formula & space group & system & theory & remark & result & observed \\
\hline
rock-salt SiC & Fm$\bar{3}$m & - & PET-OMAD-S (machine-learned potential) & - & E$_f$ 0.39 eV/atom & SiC (3C, F-43m): formation enthalpy = -62.7 kJ/mol (298 K) \\
W4SeTe7 & P3m1 & - & HSE06@PBE & - & calculated minimum direct band gap 1.065 eV & - \\
WMoTe4 & - & sheet, +0.8% biaxial strain in its plane & PET-OMat-S (machine-learned potential) & - & frequency of the lowest Γ-point optical mode (negative values denote imaginary frequencies) 71.12 cm-1 & - \\
2H-MoTe$_2$ & P6$_3$/mmc & - & PBEsol & - & m$_e$* 0.48 m_0 & - \\
ScGaAl2O6 & R3 & - & r²SCAN & - & m$_e$* 0.49 m_0 & - \\
Hg$_5$Zn$_3$S$_7$Se & P3m1 & - & Stillinger-Weber (force field) & - & cell volume per atom 23.4 Å3/atom & - \\
Ga$_2$SeS & - & sheet, +1% equibiaxial in-plane strain & PBE+SOC & doubtful & hole eff. mass (directional harmonic avg.) 2.418 m_0 & - \\
Sr$_6$CN$_2$S & P4/mmm & - & PBEsol & without LO-TO splitting & top zone-centre optical mode 453 cm-1 & - \\
Al$_2$AsSb & R3m & [1$\bar{1}$00]–[0001] shear strain: +1.5% & rSCAN & - & calculated minimum direct band gap 0.952 eV & - \\
NiAg & P$\bar{6}$m2 & - & MACE-MPA-0 (machine-learned potential) & - & modulus of rigidity (Hill average) 44.13 GPa; E$_{Hill}$ 118.0 GPa; elastic stiffness c11 201.9 GPa; elastic stiffness c12 109.7 GPa; elastic stiffness c13 67.39 GPa; elastic stiffness c33 195.6 GPa & - \\
MoTiCr$_2$N$_4$ & P2/m & - & WC & - & net magnetization 0.51 μ_B/atom & - \\
vacancy-ordered double perovskite Rb$_2$SnBr$_6$ & Fm$\bar{3}$m & -2.25% biaxial strain parallel to (001), zero out-of-plane strain & HSE06@PBE & - & calculated band gap 2.13 eV & - \\
In5GaP2Sb4 & Cm & -1% biaxial strain in the (001) plane & PET-MAD-S 1.6+D3(BJ) (machine-learned potential) & - & strain energy 1.910 meV/atom; average in-plane normal stress (+ tensile, − compressive) -1.052 GPa & - \\
wurtzite InP & P63mc & +4.5% uniaxial strain along [0001] & PET-OMat-S (machine-learned potential) & - & frequency of the lowest Γ-point optical mode (negative values denote imaginary frequencies) 55.96 cm-1 & - \\
TlInS$_2$-III & P6$_3$/mmc & -1% (11$\bar{2}$0) biaxial strain & MACE-MPA-0 (machine-learned potential) & without LO-TO splitting & top zone-centre optical mode 291 cm-1 & - \\
CrPb & P6$_3$/mmc & in the CrSb lattice & PBE & - & largest local magnetic moment (spin contribution) 2.790 μB & - \\
MgCu4Sn & F-43m & +1% uniaxial strain along [110] & PBEsol & - & cell volume per atom 14.2 Å3/atom & - \\
MgZn2-type ZrRu$_2$ & - & - & AM05 & - & cell volume per atom 16.0 Å3/atom & volume = 16.23 Å³/atom (diffraction) \\
CoCl$_2$ & P$\bar{3}$m1 & - & LDA & - & calculated band gap 0.00 eV & CoCl2 (R-3m): optical gap = 3.35 eV (single crystal, charge-transfer absorption edge) \\
Sn2AlTaO6 & P4/mmm & - & PBE0@PBE & - & calculated band gap 2.92 eV & - \\
PbTi2NbO6 & R32 & - & PBE & - & net magnetization 0.09 μ_B/atom & - \\
BiCuO₄Sm & I4mm, No. 107 & +1.6% uniaxial strain along [100] & PBE & - & net magnetization 0.69 μ_B/atom & - \\
WCoGe & P$\bar{6}$2m & -3% (10$\bar{1}$0) biaxial strain & PBEsol & doubtful & strain energy 25.08 meV/atom & - \\
HfTiN$_2$ & P$\bar{6}$m2 & - & LDA & doubtful & avg. Fermi velocity v$_F$ 4.244 10⁵ m/s & - \\
Ga$_2$PAs & P3m1 & in the Al$_2$PAs lattice & PBEsol & doubtful & static k value 13.8 & - \\
Mo2Se3Te & P3m1 & +1.6% biaxial strain in the (0001) plane, other dimensions held & PBE+D3(BJ) & - & frequency of the lowest Γ-point optical mode (negative values denote imaginary frequencies) 29.14 cm-1 & - \\
monoclinic ZrO$_2$ & - & -4.5% biaxial strain parallel to (001), zero out-of-plane strain & vdW-DF-cx & doubtful & hole eff. mass (directional harmonic avg.) 1.911 m_0 & - \\
CuCoPtNi & Pmmm & - & vdW-DF-C09 & doubtful: it includes the strain energy of another functional's geometry & E$_f$ 0.04 eV/atom & - \\
Mg2Ga2O5 & P21/m & - & SevenNet-l3i5+D3(BJ) (machine-learned potential) & - & bulk modulus B$_0$ 106 GPa & - \\
YTaO$_4$ & P2$_1$ & - & PBE & - & calculated band gap 3.15 eV & YTaO4 (phase not stated): optical gap = 5.1 eV (undoped, absorption and luminescence spectra) \\
MoC & P6$_3$/mmc & - & PBE & - & calculated band gap 0.00 eV & MoC (NaCl type, Fm-3m): band gap = 0 eV (a metal, no gap) \\
HfZrSe6 & - & sheet, +3% biaxial strain in its plane & PBE & doubtful & electron affinity χ 4.73 eV & - \\